crystal & space group & system & method & remark & result & measured \\
\hline
PbTiO$_{2}$S & P4/mmm & - & DFT-LDA & - & V/N 14.7 Å³ per atom & - \\
zinc blende ZnS & - & - & DFT (PBEsol) & - & calculated E$_{g}$^dir 2.085 eV & band gap = 3.54 eV (sphalerite, 298 K) \\
2H-CuInO2 & P63/mmc & +3.6% biaxial strain in the (0001) plane & HSE06 hybrid DFT & - & calculated E$_{gap}$ 1.39 eV & - \\
MoPt$_4$RuSi$_6$ & No. 6 & - & PET-OMat-S (machine-learned potential) & without LO-TO splitting & highest phonon wavenumber at q = 0 (without LO–TO splitting) 420 1/cm & - \\
ZrWO$_{5}$ & Pm & -1% (001) biaxial strain & r2SCAN meta-GGA & - & harmonic mean of the directional hole effective masses 1.881 m₀; avg. in-plane stress (+ = tension) -3.208 GPa & - \\
rhombohedral perovskite KNbO$_{3}$ & - & - & PW91 & - & V/N 13.3 Å³ per atom & KNbO3 (P4mm): volume = 12.98 Å³/atom (diffraction) \\
SnGeN2 & Ima2 & -3% biaxial strain in the (010) plane & PBE0@PBE & - & calculated E$_{gap}$ 1.73 eV & - \\
Sn$_{3}$Si & P3m1 & uniaxially strained by -1.5% along [0001] & GFN1-xTB (tight binding) & - & V/N 30.5 Å³ per atom & - \\
TaWSi$_{2}$ & Pmmm & under 3 GPa pressure & r2SCAN meta-GGA & - & unit cell dimension a 3.345 Å; b-axis length 3.871 Å; lattice parameter c 4.541 Å; density 11.89 g cm⁻³; average nearest-neighbour interatomic distance 2.558 Å; average Ta-site bond length (12 nearest neighbors) 2.787 Å & - \\
Cu$_{4}$Cl$_{3}$Br & P3m1 & uniaxially strained by +1.2% along [1$\bar{1}$00] & DFT (PBEsol) & - & elastic strain energy 0.124 meV atom⁻¹ & - \\
HfZrCl$_{8}$ & P2 & (001) in-plane biaxial strain of +3%, no out-of-plane cell relaxation & HSE06@PBE & - & calculated E$_{gap}$ 5.29 eV & - \\
Au$_{4}$VO$_{4}$ & I$\bar{4}$2m & uniaxially strained by +2% along [001] & DFT (PBEsol) & - & density of states within about 0.2 eV of the Fermi energy 0.367 states/eV per atom; elastic strain energy 0.903 meV atom⁻¹; uniaxial stress (+ tensile, − compressive) 1.090 GPa & - \\
YNi$_{2}$Si$_{2}$ & I4/mmm & - & PET-MAD-S 1.6 (machine-learned potential) & - & G$_{VRH}$ 72.89 GPa; Hill Young's modulus E$_{H}$ 185.0 GPa; C$_{11}$ 234.0 GPa; C$_{12}$ 57.81 GPa; C$_{13}$ 102.8 GPa; C$_{33}$ 205.5 GPa & - \\
PtFe$_{4}$O$_{5}$ & P2/m & - & PBE+U & - & V/N 12.8 Å³ per atom & - \\
TiNi$_{5}$ & F$\bar{4}$3m & - & DFT-LDA & - & V/N 11.0 Å³ per atom & - \\
WNbCN & P4/mmm & - & DFT (PBEsol) & - & V/N 10.4 Å³ per atom & - \\
Ga4AlAs4Sb & Imm2 & - & DFT (PBE) & - & unit cell dimension a 4.135 Å; b-axis length 4.137 Å; lattice parameter c 29.08 Å; density 4.855 g cm⁻³; average nearest-neighbour interatomic distance 2.515 Å; shortest Sb–X distance (X in the first shell) 2.630 Å & - \\
TaMo & I41/amd & - & TPSS & doubtful: it includes the strain energy of another functional's geometry & energy difference ΔE with respect to the Cmmm ordered configuration 6.381 meV atom⁻¹ & - \\
Li6O2ClI & P4/mmm & - & DFT (PBE) & - & ΔE$_{f}$ -1.69 eV per atom & - \\
MoP & P$\bar{6}$m2 & under 2.5 GPa pressure & DFT (PBE) & - & relative volume variation -1.126 % & - \\
HfSSe & Pm & -0.5% biaxial strain in the (001) plane & PBE+D3(BJ) & - & maximum first-shell bond length around selenium 2.669 Å; ε$_{zz}$ (z normal to the (001) plane) 0.197 % & - \\
MoB$_{2}$ & P6/mmm & lattice parameters set to VB$_{2}$ values & r2SCAN meta-GGA & - & C$_{13}$ 389.9 GPa; C$_{33}$ 710.1 GPa; C$_{44}$ 271.5 GPa; Poisson's ratio from the Hill-averaged bulk and shear moduli 0.293; longitudinal sound velocity v$_{l}$ (polycrystalline) 9.896 km/s; transverse elastic wave velocity in the polycrystal 5.354 km/s & - \\
TaWMoS$_{6}$ & P3m1 & - & r²SCAN+D3(BJ) & - & V/N 18.3 Å³ per atom & - \\
BaSrTi$_{2}$O$_{6}$ & Amm2 & - & rSCAN & doubtful: it includes the strain energy of another functional's geometry & energy difference ΔE with respect to the Imm2 ordered configuration -6.376 meV atom⁻¹ & - \\
Fe$_{2}$CoNi & I4/mmm & - & DFT (PBEsol) & - & ΔE$_{f}$ 0.00 eV per atom & - \\
Ni$_{2}$GeSi & Pmn2$_{1}$ & uniaxially strained by +1% along [010] & DFT (PBEsol) & - & maximum first-shell bond length around germanium 2.751 Å; ⟨ε$_{⊥}$⟩ -0.351 % & - \\
LiAu$_{2}$Sb$_{2}$ & I4/mmm & - & DFT (PBE) & - & unit cell dimension a 4.637 Å; density 8.317 g cm⁻³; average nearest-neighbour interatomic distance 2.953 Å; shortest Au–X distance (X in the first shell) 2.797 Å; maximum first-shell bond length around gold 2.797 Å & - \\
LaYCo4Au4As4 & Pm & +2% uniaxial strain along [100], other dimensions held & DFT (PBEsol) & - & density of states within about 0.4 eV of the Fermi energy 0.768 states/eV per atom; DOS spin polarization near E$_{F}$ -20.23 %; largest single-site spin moment (m$_{max}$) 0.620 Bohr magnetons; elastic strain energy 3.649 meV atom⁻¹; uniaxial stress (+ tensile, − compressive) 3.383 GPa & - \\
Ba3SrH6N2Se12 & P-6 & at 4 GPa & r2SCAN meta-GGA & - & unit cell dimension a 8.256 Å; lattice parameter c 8.678 Å; density 4.801 g cm⁻³; average nearest-neighbour interatomic distance 1.882 Å; shortest Ba–X distance (X in the first shell) 3.232 Å; maximum first-shell bond length around barium 3.689 Å & - \\
HfVO4 & Cmmm & +0.75% uniaxial strain along [001] & DFT (PBEsol) & - & unit cell dimension a 6.504 Å; b-axis length 6.576 Å; lattice parameter c 3.103 Å; density 7.342 g cm⁻³; average nearest-neighbour interatomic distance 1.951 Å; shortest V–X distance (X in the first shell) 1.906 Å & - \\
WMoB$_{4}$ & P6$_{3}$mc & - & DFT (PBEsol) & - & density of states within about 0.4 eV of the Fermi energy 0.287 states/eV per atom; relative energy taking the P$\bar{3}$m1 atomic ordering with 14% unlike-species pairs as zero -0.345 meV atom⁻¹ & - \\
Ni & Im-3m & - & revPBE & - & density of states within about 0.2 eV of the Fermi energy 1.666 states/eV per atom; Fermi-surface average of v$_{F}$ 2.637 10⁵ m/s; DOS spin polarization near E$_{F}$ -69.75 %; largest single-site spin moment (m$_{max}$) 0.558 Bohr magnetons & Ni (fcc, Fm-3m): ordered moment = 0.6 μB (for Ni, 0 K, neutron diffraction) \\